Calculated properties

Calculations on ordered Hf₀.₅Zr₀.₅Mo₂N₃ (C2/m) with PW91 yield a formation energy of -0.90 eV/atom. Calculations on FeIr₆Pd (P4/mmm) with DFT-PBE yield a density of states within about 0.2 eV of the Fermi level of 1.354 states/eV per atom, a spin polarisation near the Fermi level of 28.43 % and a largest spin moment on one atom of 2.489 μB. With WC, we obtain for cubic SrF₂ (Fm3̄m) (biaxially strained by +1% in the (110) plane) a volume of 16.0 Å³/atom. As measured, unstrained SrF2 (Fm-3m) has a volume of 16.26 Å³/atom (diffraction). With DFT-HSE06, we obtain for A-type Y₂O₃ a theoretical band gap of 5.74 eV. Measurements on Y2O3 (cubic, Ia-3) find a band gap of 5.6 eV. Calculations on an atomically thin sheet of ReSeTe with revPBE yield a density of states within about 0.2 eV of the Fermi level of 0.334 states/eV per atom. With DFT-PBEsol, we obtain for GeSi2N4 (Cc) (-0.75% biaxial strain in the (001) plane) a lattice constant a of 6.489 Å, a lattice constant b of 9.262 Å, a lattice constant c of 5.689 Å, a density of 4.365 g/cm³, a mean distance to the nearest neighbour of 1.748 Å and a shortest distance from Ge to its first shell of neighbours of 1.815 Å. Calculations on NbN (P6₃mc) with RPBE yield a density of states within about 0.2 eV of the Fermi level of 0.287 states/eV per atom and a mean Fermi velocity of 3.158 10⁵ m/s. With MS2, we obtain for Pd₄Au₃Ag₂Cd₃ (P3̄m1) (keeping the Pd₄Au₃Ag₂In₃ lattice) a density of states within about 0.4 eV of the Fermi level of 0.337 states/eV per atom. With DFT-PBEsol, we obtain for Zr2InB (P63/mmc) a volume of 19.2 Å³/atom. With DFT-PBE, we obtain for Li₆MoO₆ (R3̄) an elastic constant C33 of 151.1 GPa, an elastic constant C44 of 67.27 GPa, a Poisson's ratio (Hill average) of 0.271, a longitudinal speed of sound in a polycrystal of 7.192 km/s, a transverse speed of sound in a polycrystal of 4.034 km/s and an elastic Debye temperature of 621.6 K. With DFT-PBE, we obtain for alpha-Ga2O3 (R-3c) (at 1.5 GPa) a lattice constant a of 5.044 Å, a lattice constant c of 13.57 Å, a density of 6.243 g/cm³, a mean distance to the nearest neighbour of 1.946 Å, a shortest distance from Ga to its first shell of neighbours of 1.946 Å and a longest distance from Ga to its first shell of neighbours of 2.099 Å. When Ga2O3 (R-3c) at ambient pressure is measured, a = 4.982, c = 13.433 Å (powder). When Ga2O3 (α, R-3c) at ambient pressure is measured, the density is 6.44 g/cm³ (X-ray density). With DFT-r2SCAN, we obtain for NbZrTiO₆ (P3m1) a net magnetic moment of 0.11 μB/atom. With rev-vdW-DF2, we obtain for ordered WSnSe₃.₅Te₀.₅ (P3m1) a formation energy of -0.17 eV/atom. Calculations on rutile-type ZrO₂ with PET-OMat-S (machine-learned potential) yield a volume of 13.1 Å³/atom. When ZrO2 (P21/c) is measured, the volume is 11.88 Å³/atom (diffraction). With DFT-PBE, we obtain for Mn (Fm3̄m) a bulk modulus of 284 GPa. In the lab, Mn (α, I-43m) shows a bulk modulus of 120 GPa. Calculations on SnSi₅C₆ (P3m1) (external pressure of 4.5 GPa) with HSE06@PBE yield a theoretical smallest direct gap of 3.332 eV.